crystal	space group	system	functional	remark	volume [Å³/atom]	measured
Hf₂NiSn₃	No. 166	-	HSE06 hybrid DFT	-	19.8	-
InGa₂P₂Bi	No. 8	-	DFT (PBEsol)	-	25.1	-
P₂Se	No. 11	-1.5% biaxial strain in the (001) plane	HSE06+D3(BJ)	-	19.1	-
HfAu₄Al	No. 65	-	r2SCAN meta-GGA	-	17.4	-
MgSc₂Se	No. 166	-	HSE12s	-	23.0	-
LaH₂I	No. 164	-	r²SCAN+D3(BJ)	-	20.8	-
Ti₄MoNi	No. 123	-	EAM (force field)	-	16.1	-
BaMg₅P₄	No. 164	-	DFT-LDA	-	21.2	-
Au₃SnSb₂	No. 69	-	r2SCAN meta-GGA	-	23.2	-
γ''-NbNi3	I4/mmm	-1% uniaxial strain along [001]	r²SCAN+rVV10	-	11.9	unstrained NbNi3 (I4/mmm): volume 12.14 Å³/atom (diffraction)
Ru₄Al₃Si	No. 47	-	SCAN+rVV10	-	12.7	-
SnHgSeTe	P-6m2	-	rVV10	-	37.3	-
ordered CaS₀.₂₅Se₀.₅Te₀.₂₅	No. 115	-	r2SCAN meta-GGA	-	33.3	-
Mg6SeTe5	R3	-	vdW-DF3-opt2	-	32.1	-
TiNb₅	No. 12	-	DFT (PBEsol)	-	17.3	-
Cd3Hg3Se2S4	Cm	-	DFT (PBEsol)	-	26.1	-
ordered In₀.₇₅Al₀.₂₅P	No. 6	-	r²SCAN+SOC	-	24.3	-
La₂YHf	No. 47	-	r²SCAN+SOC	-	31.4	-
ScAuO₂	No. 194	-	DFT (PBEsol)	-	13.6	-
LaAlSe₂	No. 31	-	HSE06 hybrid DFT	-	24.2	-
B3Al2P2Sb3	R3m	-	HSE06 hybrid DFT	-	19.0	-
AlAg	Pmmn	-	r²SCAN+SOC	-	16.3	AlAg (R-3m): volume 17.18 Å³/atom (diffraction)
AuAg	No. 59	-	DFT (PBEsol)	-	16.8	-
ZrZn₆	No. 225	-	r2SCAN meta-GGA	-	18.2	-
ordered Ge₀.₅Si₀.₅O₂	No. 65	+0.8% biaxial strain in the (010) plane	rigid-ion Morse (force field)	-	9.0	-
Sc₂AlN₃	No. 139	+2.25% uniaxial strain along [001]	vdW-DF-C09	-	10.6	-
Na₂Ga₂O₂SSe	No. 6	-2% biaxial strain in the (001) plane	MACE-MPA-0 (machine-learned potential)	-	19.3	-
W₂IrRh	No. 123	-	PET-OMAD-S (machine-learned potential)	-	14.6	-
ordered In₁.₅Ga₀.₅NAs	No. 38	-	DFT-LDA	-	19.5	-
HfTiMnPt	No. 99	-	DFT (PBEsol)	-	15.2	-
In₄BiSb₃	No. 215	+0.8% uniaxial strain along [001]	vdW-DF2	-	41.2	-
Ca₂Co₃Au	No. 166	-	HISS	doubtful	19.6	-